Relaxed structures from a DFT study of Ag on Be's site in BeO (P63mc)

They can include metastable forms and reference structures, such as a clean host or a free molecule. Learned potentials proposed many of the starting structures, and made any amorphous part.

A periodic cell (AgBe51O52, charge -1), relaxed in r2SCAN with forces of up to 0.26 eV/Å left:
104
Lattice="6.7271 6.991 0 -2.6908 9.3213 0 4.0363 2.3303 8.741" pbc="T T T"
Ag 0.012 1.554 0.051
O -0.002 6.209 1.648
O 1.338 8.545 1.647
O -1.344 8.55 1.647
O 1.339 3.883 1.654
O 4.027 3.871 1.652
O 2.696 6.219 1.652
O 5.37 6.22 1.653
O 4.038 8.542 1.65
O -0.004 10.863 1.652
O 2.704 10.876 1.653
O 5.389 10.881 1.651
O 4.026 13.218 1.652
O 6.725 8.546 2.125
Be 2.678 3.095 2.182
Be 1.346 5.438 2.173
Be 4.034 5.431 2.182
Be -0.004 7.766 2.177
Be 2.689 7.775 2.176
Be 1.349 10.096 2.173
Be 4.053 10.092 2.179
Be 2.688 12.429 2.183
Be 5.378 12.432 2.176
Be 4.033 14.777 2.174
Be 5.362 7.761 2.272
Be -1.333 10.084 2.272
Be 6.724 10.118 2.272
O 2.685 3.101 3.838
O 1.345 5.446 3.816
O 4.029 5.425 3.833
O 0 7.76 3.83
O 2.682 7.775 3.825
O 1.354 10.092 3.816
O 4.046 10.094 3.831
O 2.688 12.428 3.831
O 5.379 12.437 3.824
O 4.037 14.767 3.82
O 5.327 7.742 3.913
O 8.118 7.732 3.911
O 6.72 10.159 3.913
Be 2.681 6.222 4.35
Be 6.726 8.547 4.346
Be 2.695 10.862 4.348
Be 4.041 13.216 4.348
Be 1.343 3.905 4.381
Be 4.029 3.878 4.386
Be 5.379 6.205 4.379
Be 1.34 8.543 4.362
Be 4.02 8.542 4.395
Be 0.015 10.861 4.379
Be 5.371 10.893 4.393
Be 6.729 13.204 4.363
Be 5.387 15.52 4.392
O 4.038 3.882 6.039
O 2.668 6.239 5.972
O 5.413 6.217 5.994
O 1.333 8.547 6.009
O 4.027 8.54 6.033
O 9.425 8.519 5.993
O 6.735 8.553 6.023
O 2.687 10.839 5.971
O 5.361 10.887 6.032
O 8.055 10.905 5.996
O 4.065 13.218 5.97
O 6.733 13.208 6.01
O 5.384 15.516 6.029
Be 2.636 3.076 6.53
Be 4.035 5.503 6.522
Be 1.342 10.102 6.545
Be 2.751 12.391 6.512
Be 8.083 12.437 6.544
Be 4.035 14.746 6.549
Be 2.677 7.778 6.559
Be 5.394 7.773 6.554
Be 8.07 7.755 6.553
Be 4.03 10.09 6.565
Be 6.718 10.106 6.554
Be 5.391 12.436 6.56
Be 6.727 14.755 6.557
O 4.033 5.854 8.049
O 3.056 12.216 8.04
O 9.059 9.893 8.057
O 6.712 5.408 8.199
O 8.031 7.688 8.206
O 2.639 7.842 8.205
O 5.422 7.818 8.205
O 4.059 10.036 8.206
O 6.662 10.108 8.203
O 5.472 12.435 8.207
O 8.102 12.434 8.195
O 6.728 14.758 8.208
O 8.058 17.112 8.197
Be 5.385 6.267 8.717
Be 4.043 8.531 8.73
Be 9.354 8.512 8.718
Be 6.733 8.559 8.73
Be 2.735 10.842 8.715
Be 5.366 10.872 8.729
Be 8.02 10.855 8.717
Be 4.094 13.167 8.719
Be 6.769 13.206 8.739
Be 9.419 13.275 8.72
Be 5.359 15.5 8.735
Be 8.051 15.571 8.738

A periodic cell (AgBe51O52, charge +1), relaxed in r2SCAN with forces of up to 0.18 eV/Å left:
104
Lattice="6.7271 6.991 0 -2.6908 9.3213 0 4.0363 2.3303 8.741" pbc="T T T"
Be 1.396 3.987 0.01
Be 5.304 6.118 0.013
Be -1.29 8.445 0.016
Be 3.92 8.546 0.015
Be 0.122 10.853 0.011
Be 5.339 10.991 0.018
O 1.353 3.889 1.654
O 4.029 3.874 1.681
O 0.003 6.207 1.65
O 2.695 6.223 1.652
O 5.373 6.208 1.656
O -1.345 8.533 1.655
O 1.334 8.547 1.652
O 4.025 8.55 1.655
O 0.01 10.866 1.654
O 2.704 10.877 1.651
O 5.377 10.89 1.658
O 4.031 13.214 1.65
O 6.726 8.541 1.762
Be 2.668 3.086 2.161
Be 1.346 5.45 2.186
Be 4.025 5.457 2.159
Be 5.328 7.745 2.215
Be 0.004 7.756 2.192
Be 2.676 7.775 2.19
Be -1.3 10.062 2.216
Be 1.361 10.09 2.187
Be 4.04 10.099 2.193
Be 6.722 10.156 2.209
Be 2.716 12.415 2.154
Be 5.383 12.444 2.192
Be 4.036 14.758 2.191
O 2.696 3.11 3.844
O 1.347 5.441 3.827
O 4.032 5.425 3.844
O 0.002 7.766 3.836
O 2.688 7.766 3.832
O 5.377 7.763 3.841
O 8.077 7.764 3.845
O 1.344 10.095 3.828
O 4.035 10.099 3.835
O 6.729 10.106 3.836
O 2.686 12.428 3.842
O 5.379 12.431 3.836
O 4.034 14.761 3.832
Be 4.038 3.879 4.029
Be 1.334 3.902 4.368
Be 2.673 6.225 4.367
Be 5.395 6.214 4.371
Be 1.343 8.543 4.37
Be 4.029 8.545 4.372
Be 6.727 8.55 4.374
Be 0.006 10.858 4.371
Be 2.686 10.852 4.364
Be 5.373 10.879 4.372
Be 4.05 13.216 4.364
Be 6.728 13.208 4.367
Be 5.384 15.524 4.372
O 2.678 6.232 6
O 5.401 6.223 6.002
O 4.038 8.536 6.014
O 9.406 8.525 6.002
O 1.333 8.554 6.015
O 6.737 8.553 6.015
O 2.692 10.856 5.998
O 5.368 10.882 6.014
O 8.054 10.886 5.998
O 4.056 13.206 5.997
O 6.739 13.211 6.012
O 5.376 15.523 6.016
O 4.036 3.881 6.494
Be 1.34 10.099 6.547
Be 8.076 12.436 6.548
Be 4.036 5.6 6.565
Be 8.055 7.737 6.557
Be 2.673 7.799 6.552
Be 5.397 7.79 6.552
Be 9.276 10.019 6.563
Be 4.046 10.074 6.555
Be 6.698 10.106 6.552
Be 2.83 12.346 6.564
Be 5.415 12.43 6.554
Be 4.039 14.748 6.551
Be 6.725 14.759 6.553
O 6.707 5.408 8.212
O 4.036 5.884 8.155
O 8.023 7.682 8.211
O 2.64 7.848 8.202
O 5.426 7.825 8.197
O 9.025 9.873 8.157
O 4.062 10.036 8.2
O 6.657 10.11 8.197
O 3.077 12.203 8.159
O 5.476 12.428 8.204
O 8.113 12.428 8.203
O 6.725 14.757 8.212
O 8.053 17.123 8.203
Ag 4.033 3.887 8.53
Be 4.048 8.532 8.736
Be 6.728 8.569 8.735
Be 5.362 10.868 8.738
Be 6.771 13.206 8.735
Be 5.367 15.494 8.739
Be 8.048 15.57 8.736

A periodic cell (AgBe51O52, charge +1, atomic moments summing to 1.8 μB), relaxed in r2SCAN with forces of up to 0.18 eV/Å left:
104
Lattice="6.7271 6.991 0 -2.6908 9.3213 0 4.0363 2.3303 8.741" pbc="T T T"
Be 1.411 3.94 0.014
Be 5.291 6.137 0.002
Be -1.278 8.468 -0.001
Be 3.904 8.547 0.003
Be 0.142 10.862 0.007
Be 2.736 10.89 -0.001
Be 5.334 10.955 0.011
Be 1.34 13.175 0
O 1.349 3.879 1.649
O 0.001 6.213 1.642
O 2.691 6.216 1.646
O 5.368 6.221 1.643
O 1.339 8.55 1.645
O 4.026 8.548 1.644
O -1.345 8.556 1.636
O 5.389 10.879 1.643
O 4.033 13.22 1.643
O 4.035 3.877 1.654
O 0.012 10.874 1.651
O 2.707 10.884 1.652
O 6.725 8.545 1.879
Be 2.697 3.104 2.194
Be 1.346 5.447 2.181
Be 4.024 5.428 2.188
Be 5.322 7.748 2.24
Be 0.006 7.765 2.183
Be 2.677 7.769 2.185
Be -1.292 10.076 2.24
Be 1.364 10.096 2.185
Be 4.04 10.101 2.188
Be 6.726 10.152 2.237
Be 2.695 12.433 2.186
Be 5.381 12.443 2.181
Be 4.035 14.768 2.179
O 1.345 5.444 3.818
O 4.035 5.426 3.848
O 0 7.77 3.825
O 2.687 7.771 3.826
O 1.349 10.097 3.824
O 4.041 10.097 3.828
O 2.687 12.434 3.846
O 5.385 12.432 3.819
O 4.039 14.769 3.816
O 2.695 3.11 3.852
O 5.364 7.761 3.857
O 8.086 7.76 3.857
O 6.723 10.114 3.856
Be 4.053 13.217 4.343
Be 1.337 3.903 4.36
Be 4.038 3.878 4.361
Be 2.68 6.224 4.351
Be 5.391 6.21 4.363
Be 1.342 8.546 4.363
Be 4.025 8.547 4.374
Be 6.726 8.547 4.375
Be 0.009 10.865 4.366
Be 2.694 10.864 4.35
Be 5.371 10.887 4.373
Be 6.729 13.211 4.359
Be 5.386 15.525 4.374
O 2.682 6.231 5.994
O 5.403 6.218 5.999
O 4.036 8.538 6.016
O 9.408 8.524 5.999
O 1.34 8.556 6.014
O 6.727 8.551 6.016
O 2.694 10.853 5.99
O 5.368 10.884 6.014
O 8.038 10.896 5.988
O 4.074 13.22 5.977
O 6.741 13.215 6.007
O 5.383 15.528 6.015
O 4.036 3.872 6.139
Be 4.039 5.516 6.474
Be 8.056 7.748 6.544
Be 2.679 7.788 6.54
Be 5.388 7.777 6.541
Be 1.341 10.104 6.538
Be 4.042 10.082 6.543
Be 6.697 10.102 6.548
Be 9.304 10.05 6.491
Be 2.807 12.38 6.483
Be 5.415 12.435 6.545
Be 8.072 12.439 6.537
Be 4.05 14.753 6.54
Be 6.731 14.763 6.546
O 4.042 5.738 8.122
O 9.035 9.932 8.106
O 3.076 12.263 8.099
O 6.723 5.409 8.203
O 8.022 7.703 8.2
O 2.665 7.813 8.197
O 5.39 7.78 8.197
O 4.055 10.045 8.194
O 6.642 10.094 8.2
O 5.488 12.433 8.201
O 8.105 12.427 8.199
O 6.736 14.77 8.204
O 8.059 17.143 8.204
Ag 4.038 3.787 8.602
Be 4.042 8.531 8.737
Be 6.715 8.552 8.734
Be 5.362 10.876 8.736
Be 8.057 15.565 8.737

A periodic cell (AgBe51O52, charge +3), relaxed in r2SCAN with forces of up to 0.33 eV/Å left:
104
Lattice="6.7271 6.991 0 -2.6908 9.3213 0 4.0363 2.3303 8.741" pbc="T T T"
Be 5.31 6.117 0.046
Be -0.009 6.204 0.025
Be 2.68 6.224 0.022
Be 1.325 8.551 0.019
Be 2.729 10.893 0.01
Be 1.35 13.177 0.014
Be 4.007 13.236 0.008
Be 1.429 3.942 0.059
Be -1.303 8.431 0.054
Be 3.874 8.575 0.056
Be 0.174 10.875 0.053
Be 5.303 10.971 0.053
O 4.031 13.219 1.649
O 1.346 3.884 1.663
O 4.031 3.881 1.678
O -0.004 6.212 1.653
O 2.684 6.221 1.653
O 5.363 6.216 1.655
O -1.349 8.539 1.659
O 6.733 8.525 1.743
O 1.331 8.552 1.656
O 4.012 8.552 1.664
O 0.016 10.877 1.665
O 2.702 10.883 1.656
O 5.374 10.882 1.661
Be 2.673 3.096 2.183
Be 1.335 5.457 2.204
Be 4.015 5.456 2.174
Be 5.306 7.742 2.23
Be 0.002 7.763 2.21
Be 2.658 7.776 2.211
Be -1.285 10.06 2.232
Be 1.364 10.095 2.208
Be 4.026 10.105 2.214
Be 6.714 10.163 2.228
Be 2.716 12.421 2.167
Be 5.374 12.448 2.206
Be 4.029 14.759 2.206
O 1.339 5.444 3.831
O 4.028 5.433 3.85
O -0.005 7.772 3.84
O 2.68 7.77 3.841
O 5.372 7.767 3.841
O 8.073 7.77 3.844
O 1.343 10.102 3.841
O 4.03 10.102 3.842
O 6.72 10.103 3.838
O 5.379 12.434 3.835
O 4.033 14.765 3.834
O 2.69 3.114 3.853
O 2.686 12.434 3.85
Be 4.037 3.883 4.023
Be 1.325 3.904 4.366
Be 2.666 6.225 4.365
Be 5.397 6.213 4.366
Be 1.336 8.545 4.377
Be 6.723 8.547 4.374
Be 4.023 8.55 4.373
Be 0.004 10.861 4.372
Be 2.687 10.859 4.366
Be 5.367 10.885 4.375
Be 4.056 13.22 4.361
Be 6.724 13.213 4.373
Be 5.383 15.527 4.376
O 2.674 6.231 6.008
O 5.391 6.222 6.01
O 4.03 8.541 6.018
O 9.396 8.537 6.015
O 1.332 8.566 6.026
O 6.72 8.553 6.018
O 2.687 10.866 6.009
O 5.361 10.888 6.018
O 8.033 10.894 6
O 4.062 13.218 6
O 6.735 13.223 6.018
O 5.374 15.534 6.022
O 4.033 3.863 6.491
Be 4.026 5.586 6.51
Be 8.042 7.748 6.54
Be 2.667 7.804 6.539
Be 5.377 7.789 6.527
Be 9.249 10.035 6.517
Be 1.332 10.107 6.548
Be 4.038 10.084 6.538
Be 6.676 10.104 6.54
Be 2.845 12.358 6.517
Be 5.419 12.439 6.549
Be 8.057 12.447 6.543
Be 4.045 14.759 6.543
Be 6.722 14.77 6.554
O 6.72 5.42 8.217
O 4.026 5.799 8.171
O 8.016 7.733 8.207
O 2.664 7.827 8.202
O 5.362 7.782 8.194
O 9.006 9.949 8.167
O 4.041 10.065 8.198
O 6.637 10.079 8.2
O 3.079 12.266 8.168
O 5.477 12.43 8.21
O 8.099 12.43 8.209
O 6.726 14.773 8.219
O 8.053 17.15 8.216
Ag 4.04 3.821 8.508

A periodic cell (AgBe51O52, charge -3), relaxed in r2SCAN with forces of up to 0.26 eV/Å left:
104
Lattice="6.7271 6.991 0 -2.6908 9.3213 0 4.0363 2.3303 8.741" pbc="T T T"
Ag 0.114 1.497 0.035
Be 0.016 6.182 0.013
Be 1.317 8.551 0
Be -0.166 10.858 0.012
Be 2.725 10.878 0.022
Be 4.022 13.253 0.007
O 1.357 3.889 1.685
O 4.035 3.875 1.664
O 0.012 6.189 1.676
O 2.702 6.218 1.669
O 5.366 6.212 1.671
O -1.313 8.484 1.685
O 1.349 8.535 1.671
O 4.033 8.541 1.661
O 0.081 10.881 1.702
O 2.733 10.876 1.679
O 5.394 10.885 1.659
O 4.029 13.216 1.663
Be -1.439 10.161 1.788
Be 2.687 3.079 2.206
Be 1.355 5.432 2.191
Be 4.038 5.427 2.19
Be 0.002 7.762 2.199
Be 2.689 7.773 2.19
Be 1.354 10.088 2.189
Be 4.071 10.087 2.191
Be 2.692 12.428 2.187
Be 5.387 12.433 2.187
Be 4.05 14.792 2.186
Be 5.354 7.755 2.285
Be 6.733 10.122 2.28
O 6.688 8.562 2.424
O 4.017 5.412 3.843
O 1.353 5.462 3.837
O 2.665 7.78 3.842
O 1.362 10.076 3.825
O 4.061 10.089 3.835
O 2.687 12.426 3.829
O 5.372 12.449 3.825
O 4.03 14.783 3.821
O 2.684 3.106 3.859
O 0.004 7.745 3.856
O 6.721 10.25 3.949
O 5.241 7.696 3.95
O 8.148 7.717 4.038
Be 6.76 8.527 4.086
Be 2.693 10.838 4.329
Be 4.049 13.242 4.326
Be 1.343 3.919 4.403
Be 4.02 3.873 4.384
Be 2.679 6.231 4.36
Be 5.368 6.2 4.397
Be 1.326 8.541 4.38
Be 4.01 8.539 4.43
Be -0.003 10.842 4.386
Be 5.372 10.907 4.425
Be 6.722 13.204 4.388
Be 5.394 15.55 4.401
O 2.664 10.802 5.911
O 4.08 13.262 5.907
O 4.037 3.888 6.021
O 2.658 6.243 5.976
O 5.409 6.211 6.006
O 1.326 8.535 6.026
O 9.441 8.537 6.023
O 8.056 10.916 6.014
O 6.723 13.204 6.031
O 4.014 8.546 6.062
O 6.715 8.562 6.067
O 5.343 10.894 6.057
O 5.388 15.51 6.063
Be 2.773 12.381 6.412
Be 2.639 3.085 6.54
Be 4.032 5.503 6.525
Be 8.054 7.776 6.533
Be 1.34 10.102 6.544
Be 2.679 7.78 6.583
Be 5.4 7.78 6.569
Be 4.006 10.125 6.626
Be 6.705 10.091 6.558
Be 5.338 12.433 6.629
Be 8.069 12.439 6.563
Be 4.039 14.752 6.553
Be 6.717 14.75 6.577
O 3.288 12.078 7.78
O 3.991 5.841 8.034
O 9.064 9.935 8.061
O 6.731 5.425 8.191
O 8.047 7.706 8.22
O 2.632 7.832 8.226
O 5.422 7.785 8.232
O 6.664 10.104 8.221
O 5.517 12.437 8.248
O 8.098 12.441 8.21
O 6.736 14.764 8.227
O 8.061 17.101 8.187
O 4.072 9.987 8.252
Be 5.362 6.184 8.738
Be 6.732 8.547 8.73
Be 9.395 8.557 8.73
Be 8.018 10.863 8.728
Be 2.677 10.967 8.728
Be 9.411 13.26 8.732
Be 5.363 15.508 8.738

A periodic cell (AgBe51O52, charge -2, atomic moments summing to 0.6 μB), relaxed in r2SCAN with forces of up to 0.33 eV/Å left:
104
Lattice="6.7271 6.991 0 -2.6908 9.3213 0 4.0363 2.3303 8.741" pbc="T T T"
Be 2.727 10.875 0.005
Be 4.017 13.242 0.005
Ag 0.014 1.547 0.114
O 1.351 3.901 1.67
O 4.027 3.87 1.66
O 0.003 6.204 1.656
O 2.697 6.221 1.66
O 5.359 6.201 1.668
O -1.33 8.524 1.668
O 1.336 8.543 1.66
O 4.018 8.545 1.665
O 0.025 10.863 1.674
O 2.713 10.878 1.661
O 5.38 10.901 1.666
O 4.023 13.218 1.661
Be 2.676 3.092 2.191
Be 1.351 5.442 2.182
Be 4.029 5.427 2.191
Be 0 7.756 2.188
Be 2.685 7.774 2.184
Be -1.339 10.088 2.232
Be 1.359 10.095 2.182
Be 4.059 10.092 2.188
Be 2.686 12.429 2.187
Be 5.378 12.44 2.187
Be 4.032 14.781 2.181
Be 5.351 7.757 2.257
Be 6.724 10.128 2.256
O 6.712 8.553 2.364
O 2.685 3.097 3.846
O 4.019 5.411 3.842
O 1.351 5.459 3.825
O 0.006 7.748 3.842
O 2.668 7.778 3.834
O 1.37 10.086 3.822
O 4.049 10.097 3.84
O 2.691 12.429 3.833
O 5.371 12.451 3.833
O 4.035 14.77 3.826
O 5.267 7.712 3.934
O 8.175 7.698 3.918
O 6.717 10.225 3.934
Be 6.728 8.545 4.16
Be 1.342 3.916 4.387
Be 4.026 3.872 4.389
Be 2.681 6.227 4.354
Be 5.369 6.201 4.387
Be 1.337 8.54 4.374
Be 4.009 8.54 4.409
Be 0.023 10.851 4.384
Be 2.698 10.859 4.353
Be 5.371 10.905 4.41
Be 4.041 13.226 4.354
Be 6.729 13.202 4.372
Be 5.396 15.518 4.401
O 4.039 3.883 6.029
O 2.661 6.237 5.97
O 5.418 6.211 5.996
O 1.336 8.54 6.019
O 4.023 8.539 6.046
O 6.737 8.556 6.013
O 2.685 10.831 5.966
O 5.352 10.893 6.048
O 8.059 10.913 5.997
O 4.065 13.225 5.967
O 6.728 13.211 6.018
O 5.389 15.513 6.038
O 6.746 17.84 5.995
Be 2.642 3.08 6.533
Be 4.037 5.499 6.526
Be 5.409 7.776 6.55
Be 8.064 7.769 6.545
Be 6.721 10.096 6.548
Be 2.746 12.391 6.507
Be 2.683 7.769 6.578
Be 1.343 10.099 6.552
Be 4.025 10.091 6.584
Be 5.383 12.438 6.579
Be 8.078 12.436 6.553
Be 4.037 14.75 6.555
Be 6.727 14.757 6.569
O 4.028 5.875 8.025
O 9.039 9.889 8.034
O 3.098 12.188 7.994
O 6.725 5.412 8.2
O 8.036 7.688 8.211
O 2.634 7.837 8.22
O 5.428 7.812 8.212
O 4.055 10.031 8.222
O 6.66 10.112 8.208
O 5.469 12.441 8.222
O 8.091 12.442 8.199
O 6.73 14.759 8.218
O 8.056 17.101 8.197
Be 5.376 6.235 8.726
Be 4.047 8.525 8.732
Be 9.373 8.538 8.727
Be 6.737 8.56 8.728
Be 2.711 10.868 8.731
Be 5.364 10.873 8.735
Be 8.041 10.861 8.725
Be 4.053 13.174 8.736
Be 9.426 13.247 8.731
Be 5.36 15.505 8.739

A periodic cell (AgBe51O52, atomic moments summing to 0.9 μB), relaxed in r2SCAN with forces of up to 0.13 eV/Å left:
104
Lattice="6.7271 6.991 0 -2.6908 9.3213 0 4.0363 2.3303 8.741" pbc="T T T"
O -0.002 6.207 1.642
O 2.694 6.217 1.65
O -1.347 8.54 1.643
O 1.335 8.545 1.644
O 4.029 8.546 1.645
O 5.383 10.884 1.645
O 1.346 3.884 1.65
O 4.027 3.871 1.655
O 5.365 6.21 1.652
O 0.001 10.868 1.651
O 2.701 10.879 1.652
O 4.023 13.213 1.651
O 6.722 8.542 1.902
Be 2.686 3.1 2.188
Be 1.345 5.443 2.176
Be 4.025 5.424 2.189
Be 5.335 7.745 2.229
Be -0.001 7.759 2.177
Be 2.68 7.77 2.177
Be -1.312 10.07 2.227
Be 1.353 10.093 2.176
Be 4.043 10.098 2.179
Be 6.724 10.143 2.228
Be 2.685 12.429 2.188
Be 5.376 12.438 2.178
Be 4.03 14.764 2.176
O 2.69 3.106 3.85
O 1.342 5.441 3.819
O 4.031 5.424 3.849
O -0.003 7.763 3.825
O 2.684 7.772 3.822
O 1.346 10.092 3.818
O 4.039 10.094 3.825
O 2.681 12.429 3.847
O 5.379 12.429 3.822
O 4.036 14.762 3.819
O 5.36 7.759 3.86
O 8.083 7.752 3.859
O 6.72 10.117 3.86
Be 1.338 3.898 4.365
Be 4.031 3.879 4.387
Be 2.678 6.223 4.351
Be 5.386 6.209 4.365
Be 1.338 8.543 4.361
Be 4.023 8.543 4.376
Be 6.725 8.546 4.371
Be 0.005 10.861 4.365
Be 2.689 10.86 4.351
Be 5.368 10.883 4.376
Be 4.043 13.211 4.351
Be 6.725 13.205 4.36
Be 5.381 15.521 4.374
O 2.669 6.237 5.982
O 5.407 6.225 5.991
O 1.332 8.548 6.006
O 4.033 8.535 6.017
O 9.409 8.516 5.991
O 6.731 8.552 6.015
O 2.686 10.842 5.983
O 5.364 10.88 6.018
O 8.045 10.894 5.992
O 4.061 13.212 5.981
O 6.732 13.209 6.006
O 5.378 15.521 6.014
O 4.031 3.882 6.122
Be 4.035 5.541 6.522
Be 9.324 10.046 6.525
Be 1.336 10.097 6.543
Be 2.778 12.373 6.518
Be 8.075 12.437 6.541
Be 4.036 14.748 6.545
Be 6.724 14.756 6.55
Be 8.06 7.745 6.553
Be 2.673 7.786 6.552
Be 5.392 7.778 6.555
Be 4.034 10.08 6.555
Be 6.706 10.105 6.553
Be 5.4 12.432 6.552
O 4.036 5.858 8.095
O 9.05 9.888 8.101
O 3.053 12.216 8.092
O 6.711 5.406 8.197
O 8.027 7.682 8.203
O 2.637 7.843 8.2
O 5.426 7.82 8.201
O 4.056 10.031 8.198
O 6.654 10.111 8.199
O 5.471 12.432 8.202
O 8.101 12.431 8.193
O 6.725 14.758 8.203
O 8.051 17.115 8.196
Ag 4.033 3.879 8.635
Be 5.414 6.288 8.731
Be 4.044 8.525 8.729
Be 9.343 8.476 8.734
Be 6.736 8.563 8.732
Be 2.736 10.807 8.728
Be 5.355 10.873 8.73
Be 7.984 10.868 8.73
Be 4.124 13.177 8.734
Be 6.766 13.21 8.738
Be 9.393 13.296 8.731
Be 5.361 15.494 8.739
Be 8.044 15.568 8.738

A periodic cell (AgBe51O52, charge +2, atomic moments summing to 0.9 μB), relaxed in r2SCAN with forces of up to 0.28 eV/Å left:
104
Lattice="6.7271 6.991 0 -2.6908 9.3213 0 4.0363 2.3303 8.741" pbc="T T T"
Be 1.43 3.955 0.037
Be 5.297 6.121 0.028
Be 0.003 6.207 0.007
Be 2.677 6.229 0.002
Be -1.285 8.445 0.035
Be 1.325 8.547 0.005
Be 3.878 8.571 0.038
Be 0.166 10.878 0.036
Be 2.734 10.892 0
Be 5.312 10.975 0.036
Be 1.344 13.179 0
O 0.002 6.21 1.648
O 2.686 6.22 1.648
O 4.037 13.217 1.644
O 1.349 3.879 1.653
O 4.034 3.879 1.68
O 5.368 6.213 1.651
O -1.342 8.538 1.652
O 6.727 8.521 1.748
O 1.336 8.551 1.652
O 4.018 8.551 1.66
O 0.017 10.873 1.661
O 2.707 10.88 1.651
O 5.381 10.88 1.653
Be 2.672 3.089 2.17
Be 1.342 5.451 2.191
Be 4.019 5.459 2.16
Be 5.318 7.742 2.226
Be 0.01 7.759 2.198
Be 2.668 7.773 2.199
Be -1.288 10.059 2.225
Be 1.367 10.091 2.198
Be 4.036 10.1 2.203
Be 6.72 10.152 2.217
Be 2.724 12.416 2.154
Be 5.386 12.443 2.194
Be 4.037 14.76 2.193
O 2.694 3.109 3.844
O 1.345 5.439 3.826
O 4.034 5.431 3.84
O 0 7.768 3.836
O 2.685 7.768 3.836
O 5.375 7.762 3.841
O 8.079 7.766 3.841
O 1.349 10.101 3.835
O 4.035 10.098 3.836
O 6.724 10.099 3.834
O 2.691 12.432 3.839
O 5.384 12.432 3.829
O 4.038 14.761 3.826
Be 4.039 3.88 3.991
Be 1.329 3.902 4.362
Be 2.671 6.225 4.361
Be 5.4 6.212 4.364
Be 1.34 8.546 4.371
Be 4.026 8.547 4.371
Be 6.727 8.545 4.372
Be 0.007 10.859 4.37
Be 2.692 10.858 4.363
Be 5.37 10.882 4.37
Be 4.058 13.217 4.357
Be 6.728 13.211 4.367
Be 5.386 15.526 4.373
O 2.685 6.225 6.002
O 5.395 6.215 6.004
O 4.036 8.536 6.015
O 9.402 8.534 6.01
O 1.338 8.562 6.021
O 6.727 8.55 6.015
O 2.694 10.863 6.005
O 5.369 10.882 6.014
O 8.043 10.89 5.995
O 4.065 13.213 5.994
O 6.743 13.217 6.015
O 5.379 15.528 6.019
O 4.035 3.857 6.487
Be 4.036 5.57 6.516
Be 8.05 7.742 6.543
Be 2.675 7.797 6.542
Be 5.388 7.784 6.536
Be 9.259 10.029 6.527
Be 1.339 10.106 6.545
Be 4.047 10.077 6.542
Be 6.689 10.102 6.546
Be 2.848 12.354 6.527
Be 5.425 12.432 6.546
Be 8.07 12.44 6.543
Be 4.049 14.754 6.542
Be 6.73 14.765 6.55
O 6.723 5.414 8.213
O 4.041 5.806 8.159
O 8.02 7.714 8.207
O 2.663 7.824 8.201
O 5.385 7.786 8.195
O 9.013 9.94 8.167
O 4.054 10.057 8.197
O 6.645 10.093 8.2
O 3.091 12.265 8.167
O 5.483 12.431 8.205
O 8.105 12.429 8.207
O 6.732 14.773 8.215
O 8.057 17.152 8.212
Ag 4.036 3.767 8.516
Be 8.055 15.57 8.739

A periodic cell (AgBe51O52, charge +2, atomic moments summing to 2.7 μB), relaxed in r2SCAN with forces of up to 0.21 eV/Å left:
104
Lattice="6.7271 6.991 0 -2.6908 9.3213 0 4.0363 2.3303 8.741" pbc="T T T"
Be 1.429 3.973 0.03
Be 5.32 6.097 0.027
Be 0.001 6.215 0.006
Be 2.689 6.219 0.008
Be -1.309 8.427 0.028
Be 1.337 8.539 0.006
Be 3.912 8.567 0.026
Be 0.132 10.881 0.029
Be 2.72 10.888 0.006
Be 5.314 10.991 0.025
Be 1.343 13.174 0.005
Be 4.011 13.223 0.006
O -0.001 6.214 1.645
O 1.343 8.546 1.644
O 4.041 8.544 1.643
O -1.349 8.55 1.645
O 2.701 10.877 1.649
O 5.39 10.877 1.644
O 4.029 13.213 1.65
O 1.345 3.88 1.651
O 4.03 3.876 1.655
O 2.695 6.215 1.651
O 5.373 6.219 1.65
O -0.001 10.872 1.65
O 6.728 8.545 1.907
Be 2.696 3.106 2.203
Be 4.023 5.425 2.196
Be 1.345 5.453 2.19
Be 0.009 7.76 2.193
Be 2.678 7.767 2.191
Be 1.363 10.09 2.19
Be 4.038 10.103 2.196
Be 2.691 12.428 2.19
Be 5.379 12.445 2.191
Be 4.034 14.757 2.196
Be 5.314 7.733 2.264
Be -1.281 10.057 2.262
Be 6.726 10.174 2.262
O 1.344 5.442 3.823
O -0.001 7.766 3.829
O 2.687 7.773 3.825
O 1.347 10.095 3.823
O 4.041 10.096 3.829
O 5.383 12.431 3.826
O 4.039 14.762 3.826
O 2.695 3.108 3.857
O 4.035 5.426 3.853
O 5.368 7.762 3.866
O 8.084 7.756 3.866
O 6.724 10.114 3.866
O 2.683 12.433 3.852
Be 4.037 3.882 4.344
Be 2.676 6.228 4.349
Be 2.691 10.859 4.346
Be 4.05 13.212 4.349
Be 1.34 3.904 4.365
Be 5.395 6.209 4.365
Be 1.339 8.543 4.365
Be 4.022 8.548 4.377
Be 6.729 8.547 4.387
Be 0.012 10.86 4.366
Be 5.368 10.887 4.377
Be 6.728 13.209 4.365
Be 5.386 15.517 4.382
O 2.676 6.237 5.994
O 5.405 6.225 6
O 4.035 8.54 6.018
O 9.41 8.522 6.002
O 1.335 8.552 6.016
O 6.731 8.551 6.024
O 2.69 10.851 5.992
O 5.369 10.88 6.018
O 8.051 10.89 6.001
O 4.061 13.21 5.994
O 6.737 13.208 6.017
O 5.379 15.522 6.025
O 4.034 3.884 6.16
Be 4.037 5.542 6.448
Be 2.777 12.378 6.444
Be 2.601 3.057 6.451
Be 8.057 7.742 6.54
Be 2.675 7.795 6.534
Be 5.389 7.785 6.535
Be 1.34 10.091 6.534
Be 4.043 10.082 6.535
Be 6.703 10.102 6.535
Be 5.409 12.43 6.535
Be 8.072 12.44 6.532
Be 4.045 14.753 6.54
Be 6.728 14.757 6.547
O 4.042 5.805 8.108
O 9.1 9.917 8.11
O 2.997 12.252 8.108
O 6.708 5.409 8.212
O 8.032 7.72 8.205
O 2.665 7.828 8.198
O 5.388 7.8 8.198
O 4.053 10.073 8.195
O 6.687 10.086 8.196
O 5.442 12.42 8.201
O 8.109 12.422 8.205
O 6.728 14.758 8.21
O 8.058 17.12 8.207
Ag 4.034 3.886 8.652
